Calculated properties

AuBiO₂ (space group P2₁/m, monoclinic) by HSE06 hybrid DFT → calculated E_gap 2.02 eV
LuNiAs (space group P6₃/mmc, hexagonal) by SevenNet-0 (machine-learned potential) → elastic stiffness coefficient c44 28.83 GPa, VRH Poisson's ratio 0.391, polycrystalline longitudinal elastic wave velocity vl 4.028 km s⁻¹, transverse elastic wave velocity in the polycrystal 1.701 km s⁻¹, θD^el 220.4 K
Ti₄Pd₃PtGe₄ (space group P4̄3m, cubic) by DFT (PBEsol) → hole conductivity effective mass (directional harmonic mean) 0.787 m0, Voigt–Reuss–Hill shear modulus 57.16 GPa, E_VRH 152.5 GPa, highest Γ-point phonon frequency of the simulation cell 280.8 cm-1, alloy formation enthalpy from the F4̄3m parent compounds TiPtGe and TiPdGe 0.721 meV/atom, VRH Poisson's ratio 0.334
As₂O₃ (space group P31c, trigonal), pressure: 2.5 GPa by DFT (PBEsol) (remark: without LO-TO splitting) → highest optical phonon frequency at Γ 723 cm-1; vs measured: As2O3 (P21/c) at ambient pressure: highest zone-centre phonon = 814 cm⁻¹ (Raman)
AlCl3 (space group R-3), at 3 GPa by HSE06+D3(BJ) → calculated E_gap 6.73 eV
SrZnInAl₂ (space group Imm2, orthorhombic) by r2SCAN meta-GGA → total EPC strength λ 0.227, mean free path le of conduction electrons at 300 K 20.14 nm
SnTe₂ (space group P6₃/mmc, hexagonal) by vdW-DF3-opt2 → density of electronic states g(E) within roughly 0.2 eV on either side of the Fermi level 0.617 states/eV per atom
CdMnSn (space group P4/nmm, tetragonal) by HSE06 hybrid DFT (remark: not the ground state) → density of electronic states g(E) within roughly 0.4 eV on either side of the Fermi level 0.405 states/eV per atom, largest local spin magnetic moment μ_spin 4.355 Bohr magnetons
TiNb₂Al (space group P4₂/mmc, tetragonal) by HSEsol → volume per atom 16.6 Å³ per atom
KClF6 (space group R-3), +2.25% uniaxial strain along [11-20] by HISS → calculated E_gap 4.87 eV
argutite (GeO₂), ε_[001] = +1.6%, uniaxial by PBEsol+D3(BJ) → strain energy 3.171 meV/atom, uniaxial stress (+ tensile, − compressive) 6.689 GPa
Cu₆In₂N (space group Fm3̄m, cubic) by DFT-LDA (remark: doubtful) → density of electronic states g(E) within roughly 0.2 eV on either side of the Fermi level 0.467 states/eV per atom
MgCu2SiTe4 (space group I-42m) by DFT (PBEsol) → hole conductivity effective mass (directional harmonic mean) 0.199 m0, Voigt–Reuss–Hill shear modulus 20.62 GPa, E_VRH 54.89 GPa, elastic stiffness coefficient c11 72.66 GPa, elastic stiffness coefficient c12 47.33 GPa
ordered W₀.₅Mo₀.₅SiC₂ (space group P3m1, trigonal), ε_[0001] = -1%, uniaxial by r2SCAN meta-GGA → average Poisson strain 0.290 %
ZrGeO₄ (space group Cmmm, orthorhombic) by revM11 → calculated E_gap 8.88 eV
ordered Al₁.₅Ga₀.₅O₃ (space group Cm, monoclinic) by r2SCAN meta-GGA → bulk elastic modulus 201 GPa
NaAuSrSe2 (space group P2/c) by AM05 → CBM effective mass 0.36 m0
Na2TiF6 (space group P-62m), on the lattice of Na2ZrF6 by DFT (PBEsol) → calculated E_gap 3.91 eV
Ru₄NiPdAl₄ (space group Amm2, orthorhombic), ε_[001] = -1.5%, uniaxial by DFT (PBEsol) (remark: without LO-TO splitting) → highest optical phonon frequency at Γ 370 cm-1
MnHfO₃ (space group R3̄, rhombohedral), in the MnPtO₃ lattice by SCAN → magnetization M 0.00 Bohr magnetons per atom
MgHg₆Se₆Te (space group R3m, rhombohedral) by PET-OMat-S+D3(BJ) (machine-learned potential) → lowest zone-center optical phonon frequency (negative if imaginary) 12.64 cm-1, average κL at 300 K 0.599 W/mK, lattice thermal conductivity perpendicular to the c axis at 300 K 0.628 W/mK, c-axis component of the lattice thermal conductivity tensor at 300 K 0.539 W/mK, direction-averaged lattice contribution to the thermal conductivity at 300 K with every element isotopically pure 0.600 W/mK
TiRhAg₂ (space group I4/mmm, tetragonal), pressure: 1.5 GPa by HSE06 hybrid DFT → lowest zone-center optical phonon frequency (negative if imaginary) -71.37 cm-1
BaTaNbO₆ (space group Cm, monoclinic) by r2SCAN+D3(BJ) (remark: doubtful: it includes the strain energy of another functional's geometry) → alloy formation enthalpy from the C2/m parent compounds BaTa₂O₆ and BaNb₂O₆ -0.182 meV/atom
Cu2HgPbTe4 (space group I-42m) by DFT-LDA → lowest zone-center optical phonon frequency (negative if imaginary) 38.57 cm-1
ZrNi₆Al (space group P4/mmm, tetragonal) by HSE06 hybrid DFT → enthalpy of formation -0.42 eV/atom
Ag₃LuBr₆ (space group R3, rhombohedral) by PBEsol+D3 → volume per atom 26.4 Å³ per atom
HfNb₂ (space group Cmmm, orthorhombic) by MS1 → density of electronic states g(E) within roughly 0.2 eV on either side of the Fermi level 1.360 states/eV per atom
Zr₈LiPdAg₂ (space group I4/mmm, tetragonal), shear strain of +3% between the [100] and [001] directions by HSE06 hybrid DFT → calculated E_gap 0.00 eV
PbSe (space group P2₁/m, monoclinic), pressure: 1.5 GPa by DFT-LDA → volume per atom 28.7 Å³ per atom; vs measured: PbSe (Fm-3m) at ambient pressure: volume = 28.67 Å³/atom (298 K, diffraction)
Sc₃Zn₂Ga (space group P3̄m1, trigonal) by MS1 → enthalpy of formation -0.51 eV/atom
LaZnGa₂ (space group R3̄m, rhombohedral) by DFT (PBEsol) → elastic stiffness coefficient c13 48.22 GPa, elastic stiffness coefficient c33 103.2 GPa, elastic stiffness coefficient c44 58.93 GPa, isotropically averaged Drude plasma energy 4.093 eV, unscreened plasma energy in the basal plane 4.139 eV, Drude plasma frequency for light polarized along c 3.997 eV
ordered Ba₀.₂₅Ca₀.₇₅Se (space group Pm3̄m, cubic) by evGW0@r2SCAN → calculated E_gap 3.61 eV